Simulation summary

Compound & Symmetry & Functional & Result & measured \\
\hline
ordered Zr0.5Ti0.5Al3 & P4/mmm & PBEsol & electrical resistivity at 300 K 11.0 μΩ·cm & - \\
rock-salt HgO & Fm-3m & r²SCAN & volume 14.3 Å3/atom & HgO (Imm2): volume = 16.13 Å³/atom (diffraction) \\
TiVGe & Pmmn & optB88-vdW & N(E) within ~0.2 eV of E_F 0.559 states/eV per atom & - \\
FrLuO2 & P63/mmc & TASK & hole conductivity effective mass (directional harmonic mean) 1.018 m₀ & - \\